{"compound": "Nb3Mo3Al2", "space_group": "Pmm2", "system": "+0.8% uniaxial strain along [100]", "method": "r2SCAN", "lattice constant a [Å]": 5.099, "lattice constant b [Å]": 5.059, "lattice constant c [Å]": 5.045, "density [g/cm³]": 7.917, "mean distance to the nearest neighbour [Å]": 2.589, "shortest distance from Al to its first shell of neighbours [Å]": 2.807}
{"compound": "Hf2ZrTiO8", "space_group": "C222", "method": "r2SCAN", "lattice constant a [Å]": 5.566, "lattice constant b [Å]": 10.34, "lattice constant c [Å]": 5.575, "density [g/cm³]": 6.460, "mean distance to the nearest neighbour [Å]": 2.005}
{"compound": "Ag3Cu3Sn2", "space_group": "Pm", "method": "PBEsol", "lattice constant a [Å]": 4.840, "lattice constant b [Å]": 4.439, "lattice constant c [Å]": 6.000, "density [g/cm³]": 9.685, "mean distance to the nearest neighbour [Å]": 2.683, "β of the conventional cell [°]": 91.23}
{"compound": "ordered Rb₀.₅Na₀.₅HO", "space_group": "#6", "method": "PBEsol", "lattice constant a [Å]": 4.214, "lattice constant b [Å]": 4.014, "lattice constant c [Å]": 5.914, "density [g/cm³]": 2.513, "mean distance to the nearest neighbour [Å]": 1.484, "β of the conventional cell [°]": 109.8}
{"compound": "Ti₂WHfO₈", "space_group": "#21", "system": "+1% equibiaxial strain in (001)", "method": "PBEsol", "lattice constant a [Å]": 5.574, "lattice constant b [Å]": 9.839, "lattice constant c [Å]": 5.448, "density [g/cm³]": 6.515, "mean distance to the nearest neighbour [Å]": 1.964, "shortest distance from Ti to its first shell of neighbours [Å]": 1.954}
{"compound": "Ga₂BaH₂", "space_group": "#164", "system": "-3% [0001] uniaxial strain", "method": "r2SCAN", "lattice constant a [Å]": 4.534, "lattice constant c [Å]": 4.808, "density [g/cm³]": 5.408, "mean distance to the nearest neighbour [Å]": 1.872, "shortest distance from Ba to its first shell of neighbours [Å]": 2.681, "longest distance from Ba to its first shell of neighbours [Å]": 2.681, "experiment": "unstrained Ga2BaH2 (P-3m1): a = 4.529, c = 4.899 Å"}
{"compound": "ordered Ga₀.₇₅Al₀.₂₅N", "space_group": "#8", "system": "+1.2% [001] uniaxial strain", "method": "PBEsol", "lattice constant a [Å]": 11.66, "lattice constant b [Å]": 3.153, "lattice constant c [Å]": 5.542, "density [g/cm³]": 5.412, "mean distance to the nearest neighbour [Å]": 1.924, "shortest distance from N to its first shell of neighbours [Å]": 1.906}
{"compound": "ZnMnTe2", "space_group": "Pmmm", "system": "+2.25% biaxial strain in the (010) plane", "method": "PBEsol", "lattice constant a [Å]": 4.055, "lattice constant b [Å]": 3.914, "lattice constant c [Å]": 5.801, "density [g/cm³]": 6.774, "mean distance to the nearest neighbour [Å]": 2.818, "shortest distance from Zn to its first shell of neighbours [Å]": 2.818}
{"compound": "Co3PO4F3", "space_group": "R3", "method": "PBE+U", "lattice constant a [Å]": 12.01, "lattice constant c [Å]": 4.036}
{"compound": "HfSiO₄", "space_group": "#216", "system": "under 1.5 GPa pressure", "method": "PBEsol", "remark": "doubtful", "lattice constant a [Å]": 8.146, "mean distance to the nearest neighbour [Å]": 1.665}
{"compound": "Mg₃SeTe₂", "space_group": "#156", "system": "+0.5% equibiaxial strain in (0001)", "method": "PBEsol", "lattice constant a [Å]": 4.453, "lattice constant c [Å]": 10.84, "density [g/cm³]": 3.632, "mean distance to the nearest neighbour [Å]": 2.680, "shortest distance from Mg to its first shell of neighbours [Å]": 2.570, "longest distance from Mg to its first shell of neighbours [Å]": 2.786}
{"compound": "HfSi₂O₆", "space_group": "#5", "system": "+0.8% equibiaxial strain in (001)", "method": "PBE", "lattice constant a [Å]": 9.981, "lattice constant b [Å]": 5.052, "lattice constant c [Å]": 5.856, "density [g/cm³]": 3.721, "mean distance to the nearest neighbour [Å]": 1.667, "shortest distance from Si to its first shell of neighbours [Å]": 1.629}
{"compound": "Al₄Hg₂Ni", "space_group": "#63", "method": "PBE", "lattice constant a [Å]": 7.460, "lattice constant b [Å]": 8.224, "lattice constant c [Å]": 8.212}
{"compound": "Nb₂CN", "space_group": "#166", "system": "-2.25% equibiaxial strain in (0001)", "method": "PBEsol", "lattice constant a [Å]": 3.051, "lattice constant c [Å]": 62.55, "density [g/cm³]": 8.373, "mean distance to the nearest neighbour [Å]": 2.179, "shortest distance from C to its first shell of neighbours [Å]": 2.173, "longest distance from C to its first shell of neighbours [Å]": 2.206}
{"compound": "ZrRuC", "space_group": "P-62m", "method": "PBE", "lattice constant a [Å]": 6.329, "lattice constant c [Å]": 3.307, "density [g/cm³]": 8.873, "mean distance to the nearest neighbour [Å]": 2.384, "shortest distance from C to its first shell of neighbours [Å]": 2.240, "longest distance from C to its first shell of neighbours [Å]": 2.524}
{"compound": "ordered W₀.₅Mo₀.₅O₂", "space_group": "#187", "system": "-0.5% [11̄00] uniaxial strain", "method": "PBE+D3(BJ)", "lattice constant a [Å]": 2.807, "lattice constant c [Å]": 10.01, "density [g/cm³]": 8.329, "mean distance to the nearest neighbour [Å]": 2.034, "shortest distance from O to its first shell of neighbours [Å]": 2.029, "longest distance from O to its first shell of neighbours [Å]": 2.044}
{"compound": "Na3SI", "space_group": "Pm-3m", "system": "started as Pm-3m", "method": "PBE", "lattice constant a [Å]": 5.332, "density [g/cm³]": 2.497, "mean distance to the nearest neighbour [Å]": 2.887, "shortest distance from Na to another atom [Å]": 2.666}
{"compound": "Ni₂FeMnP₂", "space_group": "#31", "method": "PBE", "lattice constant a [Å]": 3.494, "lattice constant b [Å]": 5.665, "lattice constant c [Å]": 6.742, "density [g/cm³]": 7.220, "mean distance to the nearest neighbour [Å]": 2.217, "shortest distance from Mn to its first shell of neighbours [Å]": 2.286}
{"compound": "α-quartz SiO2", "space_group": "P3221", "system": "at 1.5 GPa", "method": "PBEsol", "lattice constant a [Å]": 4.881, "lattice constant c [Å]": 5.391, "density [g/cm³]": 2.691, "mean distance to the nearest neighbour [Å]": 1.619, "shortest distance from O to its first shell of neighbours [Å]": 1.619, "longest distance from O to its first shell of neighbours [Å]": 1.624, "experiment": "SiO2 (alpha quartz, P3121) at ambient pressure: a = 4.913, c = 5.405 Å (298 K, X-ray powder diffraction); SiO2 (α-quartz (low quartz), P3121) at ambient pressure: density 2.65 g/cm³"}
{"compound": "hcp Cu", "space_group": "#194", "system": "+2.4% equibiaxial strain in (112̄0)", "method": "PBEsol", "lattice constant a [Å]": 2.556, "lattice constant c [Å]": 4.218, "density [g/cm³]": 9.053, "mean distance to the nearest neighbour [Å]": 2.469, "shortest distance from Cu to its first shell of neighbours [Å]": 2.469, "longest distance from Cu to its first shell of neighbours [Å]": 2.570, "experiment": "unstrained Cu (cubic, Fm-3m): density 8.92 g/cm³ (293 K)"}
{"compound": "Ni2GeSi", "space_group": "P21", "system": "+1% biaxial strain in the (001) plane", "method": "PBEsol", "lattice constant a [Å]": 4.632, "lattice constant b [Å]": 4.570, "lattice constant c [Å]": 4.535, "density [g/cm³]": 7.547, "mean distance to the nearest neighbour [Å]": 2.371, "shortest distance from Si to its first shell of neighbours [Å]": 2.341}
{"compound": "ordered CoGe₀.₄Si₀.₆", "space_group": "#123", "system": "under 2 GPa pressure", "method": "PBEsol", "lattice constant a [Å]": 2.741, "lattice constant c [Å]": 14.56, "density [g/cm³]": 7.956, "mean distance to the nearest neighbour [Å]": 2.390, "shortest distance from Co to its first shell of neighbours [Å]": 2.335, "longest distance from Co to its first shell of neighbours [Å]": 2.741}
{"compound": "ordered GaP₀.₅As₀.₂₅Sb₀.₂₅", "space_group": "#38", "system": "-3% [100] uniaxial strain", "method": "r2SCAN", "lattice constant a [Å]": 3.891, "lattice constant b [Å]": 8.033, "lattice constant c [Å]": 11.51, "density [g/cm³]": 4.963, "mean distance to the nearest neighbour [Å]": 2.410, "shortest distance from Sb to its first shell of neighbours [Å]": 2.539}
{"compound": "FeCa₂P₂O₈", "space_group": "#12", "method": "PBE+U", "lattice constant a [Å]": 11.26, "lattice constant b [Å]": 5.192, "lattice constant c [Å]": 6.348, "β of the conventional cell [°]": 108.3}